When TaN (tantalum nitride) (Pm-3m) is calculated with PBEsol (remark: without LO-TO splitting), the ω_max(Γ) is 571 1/cm.
We ran PBEsol on AgGaSe2 (R-3m) and found that its electronic density of states near the Fermi level (within about 0.2 eV) is 0.055 states/eV per atom.
When In2Ga2AlAs5 (R3m) (on the lattice of In2Ga2AlP5) is calculated with sX-LDA, the calculated bandgap is 1.0 eV.
When AlS (R-3m) is calculated with LDA, the calculated smallest direct gap is 2.387 eV.
We ran r2SCAN on ScS2 (C2/m) and found that its lattice parameter a is 8.569 angstrom, its lattice parameter b is 3.969 angstrom, its cell length c is 6.970 angstrom, its crystal density is 3.069 g/cm³, its avg. NN distance rNN is 2.396 angstrom and its mean separation ⟨d⟩ between scandium and its 7 closest neighbors is 2.659 angstrom.
When NaCl-type mercury sulfide is calculated with r2SCAN, the average volume per atom is 21 Å^3/atom. When HgS (F-43m) is measured, the volume is 25.05 Å³/atom (diffraction).
We ran r2SCAN+rVV10 on CuIr3 (Cmmm) and found that its electronic density of states near the Fermi level (within about 0.4 eV) is 1.255 states/eV per atom.
We ran PET-OMat-S (machine-learned potential) on Ta2WMoN4 (Amm2) (remark: without LO-TO splitting) and found that its ω_max(Γ) is 600 1/cm.
We ran SCAN on CsNa2Bi (R-3m) and found that its calculated smallest direct gap is 0.215 eV.
When AlSiCN (P3m1) (+3% biaxial strain in the (11-20) plane) is calculated with r2SCAN, the lattice parameter a is 3.151 angstrom, the cell length c is 5.170 angstrom, the crystal density is 3.091 g/cm³, the avg. NN distance rNN is 1.873 angstrom, the minimum distance from Si to its nearest neighbors is 1.844 angstrom and the longest Si–neighbour distance in the first coordination sphere is 1.913 angstrom.
We ran PET-OMAD-S (machine-learned potential) on Hf2S (dihafnium sulfide) (P63/mmc) and found that its Voigt–Reuss–Hill shear modulus is 67.88 GPa, its aggregate Young's modulus Y (VRH) is 172.2 GPa, its single-crystal elastic constant C11 is 181.3 GPa, its single-crystal elastic constant C12 is 78.07 GPa, its single-crystal elastic constant C13 is 89.70 GPa and its single-crystal elastic constant C33 is 255.6 GPa.
We ran rVV10 on Hf2VS3Se3 (R3) and found that its frequency of the lowest Γ-point optical mode (negative values denote imaginary frequencies) is 57.76 1/cm.
We ran MACE-MPA-0 (machine-learned potential) on Mg2NbZn3 (P4/mmm) (remark: doubtful: it relaxed to a cell whose proportions differ from the given one's by over 8%) and found that its Voigt–Reuss–Hill shear modulus is 31.36 GPa, its aggregate Young's modulus Y (VRH) is 81.80 GPa, its single-crystal elastic constant C11 is 121.1 GPa, its single-crystal elastic constant C12 is 41.16 GPa, its single-crystal elastic constant C13 is 56.71 GPa and its single-crystal elastic constant C33 is 81.17 GPa.
We ran r2SCAN on CuBiOTe (P4/nmm) (uniaxial strain ε = +1.5% along [100]) and found that its average volume per atom is 20 Å^3/atom.
When Na2TlTaSe4 (I-42m) is calculated with r2SCAN, the average volume per atom is 28 Å^3/atom.
We ran r2SCAN on In2S3 (R-3c) (+1% biaxial strain in the (10-10) plane, other dimensions held) and found that its frequency of the lowest Γ-point optical mode (negative values denote imaginary frequencies) is 63.54 1/cm.